PBEsol gives Al2AsSb [R3m] (+0.8% biaxial strain in the (10-10) plane) a V/N of 26.3 Å³/atom.

Experimentally, WB2 (P63/mmc) has a bulk modulus of 349 GPa (powder, ultrasonic). BLYP predicts that AlB2-type WB<sub>2</sub> has an incompressibility of 287 GPa.

HSE06 gives Cd<sub>2</sub>InVO<sub>6</sub> [C2/m] a computed band gap of 2.53 eV.

HSE06 gives Mo<sub>2</sub>SSe<sub>2</sub>Te [P3m1] a computed lowest direct band-gap energy E<sub>dir</sub> of 1.189 eV.

r²SCAN predicts that ScYO<sub>3</sub> [R32] has a ΔE<sub>f</sub> of -3.85 eV atom⁻¹.

PBE predicts that Pb<sub>3</sub>GeSi<sub>6</sub> [R3m] (with the lattice vectors of Sn<sub>3</sub>GeSi<sub>6</sub>) has a mean density of states in a window of roughly ±0.2 eV centred on E<sub>F</sub> of 0.129 states/eV per atom.

HSE06@PBE gives Mg<sub>2</sub>SO [P4/mmm] a computed band gap of 4.62 eV.

PBE+U predicts that CsRb<sub>2</sub>Fe<sub>2</sub>F<sub>9</sub> [P6<sub>3</sub>/mmc] has a V/N of 18.3 Å³/atom.